Q: What does MACE-MPA-0 (machine-learned potential) give for ZrMoN₂ in P3̄m1 (remark: without LO-TO splitting)?
A: The highest phonon wavenumber at q = 0 (without LO–TO splitting) is 478 cm⁻¹.

Task: estimate the SevenNet-0 (machine-learned potential) result for Pb₂HfSnO₆ in P4/mmm (remark: without LO-TO splitting).
Answer: highest phonon wavenumber at q = 0 (without LO–TO splitting) 724 cm⁻¹

Task: estimate the GGA-PBEsol result for In₂Ga₃P₅ in R3m (remark: without LO-TO splitting).
Answer: highest phonon wavenumber at q = 0 (without LO–TO splitting) 373 cm⁻¹

Task: estimate the PBEsol+D3(BJ) result for MgI2 in R-3m (+1.5% biaxial strain in the (0001) plane) (remark: without LO-TO splitting).
Answer: highest phonon wavenumber at q = 0 (without LO–TO splitting) 279 cm⁻¹

Measurements on WS2 (P63/mmc) find a highest zone-centre phonon of 438 cm⁻¹ (at 300 K, by infrared reflectance, on a pressed pellet).
Task: estimate the rev-vdW-DF2 result for 2H-WS2 in P63/mmc (remark: without LO-TO splitting).
Answer: highest phonon wavenumber at q = 0 (without LO–TO splitting) 430 cm⁻¹

Task: estimate the PET-MAD-S 1.6 (machine-learned potential) result for CdZnTe2 in P3m1 (+0.75% uniaxial strain along [11-20]) (remark: without LO-TO splitting).
Answer: highest phonon wavenumber at q = 0 (without LO–TO splitting) 174 cm⁻¹

Task: estimate the PET-OMAD-S (machine-learned potential) result for HfZrN2 in C2/m (remark: without LO-TO splitting).
Answer: highest phonon wavenumber at q = 0 (without LO–TO splitting) 503 cm⁻¹

Task: estimate the PET-OMat-S (machine-learned potential) result for TaVMoO₈ in Cm (remark: without LO-TO splitting).
Answer: highest phonon wavenumber at q = 0 (without LO–TO splitting) 919 cm⁻¹

Task: estimate the GGA-PBE result for Cd₃ZnSe₄ in P4̄3m (remark: without LO-TO splitting).
Answer: highest phonon wavenumber at q = 0 (without LO–TO splitting) 180 cm⁻¹

Q: What does MACE-MPA-0 (machine-learned potential) give for LiCoF4 in I41/amd (remark: without LO-TO splitting)?
A: The highest phonon wavenumber at q = 0 (without LO–TO splitting) is 480 cm⁻¹.

As measured, unstrained ZnS (F-43m) has a highest zone-centre phonon of 277.5 cm⁻¹ (16 K, Raman scattering).
Task: estimate the GGA-PBEsol result for zinc(II) sulfide in F4̄3m (using the ZnSe cell parameters) (remark: without LO-TO splitting).
Answer: highest phonon wavenumber at q = 0 (without LO–TO splitting) 209 cm⁻¹

Task: estimate the PET-OMat-S (machine-learned potential) result for a 2D sheet of InGaS₂ (remark: without LO-TO splitting).
Answer: highest phonon wavenumber at q = 0 (without LO–TO splitting) 306 cm⁻¹